Simulation summary

GLLB-SC run on SnSi5C6 (Pm, monoclinic), -1.5% isotropic strain within the (001) plane finished: calculated E_gap = 1.70 eV
EAM (force field) run on Ni3Fe5 (C222, orthorhombic) (remark: doubtful: it relaxed to a cell whose proportions differ from the given one's by over 8%) finished: minimum optical phonon frequency ω_min at the Γ point (imaginary modes negative) = -85.42 cm-1
CHGNet 0.3.0 (machine-learned potential) run on NdS (Fm-3m), +2.4% uniaxial strain along [001] finished: E_strain = 5.021 meV per atom, σ_uniaxial (tensile > 0) = 2.639 GPa
MACE-MPA-0 (machine-learned potential) run on GaBiSb2Te6 (R3m, rhombohedral) (remark: doubtful: it includes the strain energy of another functional's geometry) finished: ΔHf = -0.20 eV/atom
r²SCAN run on NbRh (Pmma), +4.5% shear strain between [010] and [100] finished: DOS within ~0.2 eV of EF = 0.939 states/eV per atom, ⟨vF⟩ = 4.157 10⁵ m/s, E_strain = 5.503 meV per atom, stress in shear = 2.552 GPa
GGA-PBEsol run on NbTaLi2O6 (C2/m, monoclinic) finished: mass density = 5.347 g/cc, average nearest-neighbor distance = 1.976 angstrom, unit-cell parameter a = 5.040 angstrom, unit cell dimension b = 9.596 angstrom, lattice constant c = 10.09 angstrom, interaxial angle β in the conventional cell = 102.4 degrees
GGA-PBEsol run on Ge3Si3N8 (Pm, monoclinic), biaxially strained by +1.6% in the (010) plane, cell otherwise fixed (remark: doubtful) finished: hole effective mass (harmonic mean over directions) = 7.274 mₑ
GGA-PBEsol run on 3C-germanium carbide, -0.75% isotropic strain within the (110) plane finished: volume per atom = 11.7 A^3/atom
r²SCAN run on zirconium carbosulfide MAX phase, -1.2% isotropic strain within the (11-20) plane finished: unit-cell parameter a = 3.403 angstrom, lattice constant c = 12.06 angstrom, mass density = 6.157 g/cc, average nearest-neighbor distance = 2.395 angstrom, shortest bond length from C to its first coordination sphere = 2.303 angstrom, longest C–neighbour distance in the first coordination sphere = 2.325 angstrom [observed: unstrained Zr2CS (P63/mmc): a = 3.412, c = 12.145 Å (powder XRD), density = 6.2 g/cm³ (theoretical density from lattice parameters)]
GGA-PBE run on lead sulfide (P63mc, hexagonal) finished: mass density = 6.042 g/cc, average nearest-neighbor distance = 2.897 angstrom, unit-cell parameter a = 5.018 angstrom, lattice constant c = 6.031 angstrom, mean Pb-site bond distance (CN = 4) = 2.924 angstrom [observed: PbS (phase not stated): density = 7500 kg/m³ (cubic)]
LAK run on SiSn (R3m), -0.75% uniaxial strain along [11-20] finished: volume per atom = 28.2 A^3/atom
PBE+D3(BJ) run on Ti2P2As3I3 (Cm), -3% uniaxial strain along [010] finished: longest As–neighbour distance in the first coordination sphere = 2.764 angstrom, mean ε_trans = 1.003 %
GGA-PBEsol run on chalcopyrite silver indium selenide (I-42d, tetragonal), +2% isotropic strain within the (001) plane finished: relative change in the (001) interplanar spacing = -3.048 %
GW (G₀W₀@PBE) run on zinc silicon nitride (P3m1, trigonal), under an applied pressure of 4.5 GPa finished: calculated min. direct gap = 1.917 eV
PET-OMat-S (machine-learned potential) run on Y3Sc2AlN6 (P3m1) finished: ΔHf = -1.64 eV/atom
GGA-PBEsol run on ZnMg3S4 (Cm, monoclinic) finished: ΔHf = -1.27 eV/atom
MACE-MPA-0 (machine-learned potential) run on Zn3MgO4 (P3m1, trigonal), biaxially strained by +1% in the (11-20) plane, cell otherwise fixed finished: E_strain = 2.115 meV per atom, half-trace of the in-plane stress tensor (compression negative) = 2.677 GPa
GGA-PBEsol run on Ni2Pt2GeSi3 (Pm, monoclinic), +1.6% isotropic strain within the (001) plane finished: DOS within ~0.2 eV of EF = 0.295 states/eV per atom, E_strain = 5.564 meV per atom, half-trace of the in-plane stress tensor (compression negative) = 4.193 GPa
MACE-MPA-0 (machine-learned potential) run on CuLu3S3Te2 (P-62m, hexagonal), -1.5% isotropic strain within the (10-10) plane finished: volume per atom = 35.8 A^3/atom
r2SCAN+D4 run on CuAu2 (P-3m1, trigonal) finished: DOS within ~0.2 eV of EF = 0.272 states/eV per atom, ⟨vF⟩ = 12.04 10⁵ m/s
r²SCAN run on Fe2ZrC (Fm-3m, cubic) (remark: doubtful) finished: DOS within ~0.2 eV of EF = 0.038 states/eV per atom
RPBE run on InGaO3 (R32), +2.4% biaxial strain in the (0001) plane, other dimensions held finished: E_strain = 16.51 meV per atom, half-trace of the in-plane stress tensor (compression negative) = 8.601 GPa
PBE+D3(BJ) run on MgBrI (P3m1, trigonal), under uniaxial strain of +1.6% in the [11-20] direction finished: unit-cell parameter a = 3.986 angstrom, lattice constant c = 6.505 angstrom, mass density = 4.246 g/cc, average nearest-neighbor distance = 2.758 angstrom, shortest bond length from I to its first coordination sphere = 2.870 angstrom, longest I–neighbour distance in the first coordination sphere = 2.890 angstrom
DFT-LDA run on GaNiTi (P-62m, hexagonal) finished: unit-cell parameter a = 6.637 angstrom, lattice constant c = 3.076 angstrom, mass density = 7.483 g/cc, average nearest-neighbor distance = 2.449 angstrom [observed: a = 6.798, c = 3.167 Å (diffraction)]
HSE06@PBE run on AlGaN2 (P3m1, trigonal), +2% isotropic strain within the (0001) plane finished: calculated min. direct gap = 3.407 eV
GGA-PBEsol run on SrCu2Ge2 (I4/mmm) finished: ΔHf = -0.41 eV/atom
PET-OMAD-S (machine-learned potential) run on HgMgSe2 (P-4m2, tetragonal) (remark: without LO-TO splitting) finished: highest phonon wavenumber at q = 0 (without LO–TO splitting) = 276 cm-1
GGA-PBE run on Rh6NbGe6 (P6/mmm, hexagonal) finished: DOS within ~0.4 eV of EF = 0.470 states/eV per atom
TPSS run on D023 hafnium trialuminide, +3% isotropic strain within the (110) plane finished: DOS within ~0.2 eV of EF = 0.278 states/eV per atom
HSE06@PBE run on Na4BrCl3 (Pm-3m, cubic), +4.5% isotropic strain within the (001) plane finished: calculated min. direct gap = 5.852 eV
LDA (VWN) run on Cd2SSe (P-4m2, tetragonal), sheared by +3.6% between the [100] and [001] axes finished: calculated min. direct gap = 0.501 eV
GGA-PBEsol run on Zn3CdMg2O6 (Cm, monoclinic), under uniaxial strain of -0.75% in the [001] direction finished: E_strain = 0.180 meV per atom, σ_uniaxial (tensile > 0) = -0.721 GPa